Computed values

Experiment gives ZnSiO3 (phase not stated) a formation enthalpy of -1260 kJ/mol (298 K). DFT (r2SCAN) predicts that orthorhombic ZnSiO3 (Imm2, no. 44) (initial space group Imm2) has a formation energy of -2.3 eV atom⁻¹.

Experiment gives Zn3P2 (P42/nmc) a volume of 18.59 Å³/atom (diffraction). AM05 gives cubic Zn3P2 (Pn-3m, no. 224) a cell volume per atom of 18 A^3/atom.

When ScSb (Fm-3m) is measured, a = 5.86 Å (rock-salt). DFT (LDA) gives rock-salt ScSb (Fm-3m) a unit-cell parameter a of 5.753 Å, a theoretical density of 5.816 g/cm³, a nearest-neighbor distance averaged over all atoms of 2.877 Å, a shortest Sb–X distance (X in the first shell) of 2.877 Å and a first-shell Sb bond distance (max.) of 2.877 Å.

PET-MAD-S 1.6 (machine-learned potential) gives wurtzite CdSe (P63mc) (-0.8% biaxial strain in the (0001) plane) (remark: without LO-TO splitting) a highest phonon wavenumber at q = 0 (without LO–TO splitting) of 186 cm⁻¹.